LuNbO4 [P21, no. 4] | MACE-MPA-0 (machine-learned potential) | incompressibility 179 GPa
Cl6Mg2Zn [C2/m, no. 12] | PBE+D3(BJ) | incompressibility 23 GPa
TiNbAlC [P-6m2] | DFT-PBEsol | incompressibility 168 GPa [measured: TiNbAlC (alloy, P63/mmc): bulk modulus = 183 GPa (synchrotron XRD in diamond anvil cell)]
CdZnSe2 [P3m1] | PBE+D3 | incompressibility 55 GPa
KSScTe [R3m, no. 160] | PET-OMat-S (machine-learned potential) | incompressibility 38 GPa
GaInS2 [P-6m2, no. 187] | DFT (LDA) | incompressibility 37 GPa
MgTe [F-43m] | DFT-PBE | incompressibility 34 GPa
B2 CoHf [Pm-3m, no. 221] | PET-OMat-S (machine-learned potential) | incompressibility 143 GPa
MgO5Zn4 [I-4m2, no. 119] | rigid-ion Morse (force field) | incompressibility 145 GPa
normal spinel Mg2O4Ti | PET-OMat-S (machine-learned potential) | incompressibility 148 GPa [measured: bulk modulus = 152 GPa (cubic inverse spinel, ultrasonic measurements)]
HfPtSSe3 [P3m1, no. 156] | PBE+D3(BJ) | incompressibility 41 GPa
NbO8Zr3 [I4/mmm, no. 139] | MACE-MPA-0 (machine-learned potential) | incompressibility 237 GPa
BaCdGa2Pd [P4/nmm, no. 129] | MACE-MPA-0 (machine-learned potential) | incompressibility 46 GPa
perovskite BaO3Sn | PET-OMat-S (machine-learned potential) | incompressibility 133 GPa [measured: bulk modulus = 145.87 GPa (ceramic, 298 K, 95% dense, derived from measured E and G)]
In4GaP5 [I-4m2] | DFT-PBE | incompressibility 62 GPa
MgHg3S3Se [Pm] | PET-MAD-S 1.6 (machine-learned potential) | incompressibility 52 GPa
GaIn3SSe3 [P3m1, no. 156] | PBE+D3(BJ) | incompressibility 29 GPa
BrK [Fm-3m, no. 225], cell parameters taken from KI | DFT-PBEsol | incompressibility 5 GPa [measured: unstrained BrK (Fm-3m): bulk modulus = 15.5 GPa (298 K, adiabatic)]
HfNi6V [P-6m2, no. 187] | MACE-MPA-0 (machine-learned potential) | incompressibility 191 GPa
6H-CSi | rev-vdW-DF2 | incompressibility 215 GPa [measured: bulk modulus = 226 GPa (6H polytype, single crystal, 300 K, single-crystal XRD in diamond anvil cell)]
B2S2Te [I41md, no. 109] | PET-MAD-S 1.6 (machine-learned potential) | incompressibility 72 GPa
PdRuSi2 [P21/m, no. 11] | PET-OMat-S (machine-learned potential) | incompressibility 169 GPa
AsGa3PSb [P3m1, no. 156] | DFT-PBE | incompressibility 57 GPa
PtSi [Pm-3m, no. 221], cell parameters taken from CoSi | DFT-PBE | incompressibility 685 GPa
hcp Ir [P63/mmc, no. 194] | PET-OMat-S (machine-learned potential) | incompressibility 335 GPa [measured: Ir (fcc, Fm-3m): bulk modulus = 339 GPa (high-pressure powder XRD)]
B2 CoFe | SevenNet-l3i5 (machine-learned potential) | incompressibility 68 GPa [measured: bulk modulus = 188 GPa (300 K)]
CdS [P63mc, no. 186], cell parameters taken from CdSe | DFT-PBE | incompressibility 27 GPa [measured: unstrained CdS (P63mc): bulk modulus = 59 GPa]
AlAs4GaIn2 [P-42m, no. 111] | AM05 | incompressibility 61 GPa
ilmenite MgO3Ti | DFT-r2SCAN | incompressibility 179 GPa [measured: bulk modulus = 161 GPa (single crystal, high-pressure single-crystal X-ray diffraction)]
CaHf2O6Pb [P4/mmm, no. 123] | SevenNet-l3i5 (machine-learned potential) | incompressibility 167 GPa
As4Ga3In [P3m1, no. 156] | DFT-PBE | incompressibility 56 GPa
N4SiZr2 [Cc, no. 9] | SevenNet-0 (machine-learned potential) | incompressibility 150 GPa